Computed values

SnSi₃O₈ in P2/m, +1.6% biaxial strain parallel to (001) / rigid-ion Morse (force field) / volume: 9.3 Å³/atom
PtRb₂C₂ in P3̄m1 / DFT-r2SCAN / lattice constant a: 5.405 Å / lattice constant c: 5.203 Å / density: 4.920 g/cm³ / mean distance to the nearest neighbour: 2.165 Å; vs lab value: a = 5.369, c = 5.224 Å (diffraction)
GaInSb₂ in Cm / PET-MAD-S 1.6 (machine-learned potential) / volume: 25.7 Å³/atom
MoP (molybdenum monophosphide) in P6̄m2, [11̄00], [112̄0] shear strain component = +1.12% / DFT-PBE / mean distance to the nearest neighbour: 2.459 Å / shortest distance from P to its first shell of neighbours: 2.459 Å / longest distance from P to its first shell of neighbours: 2.465 Å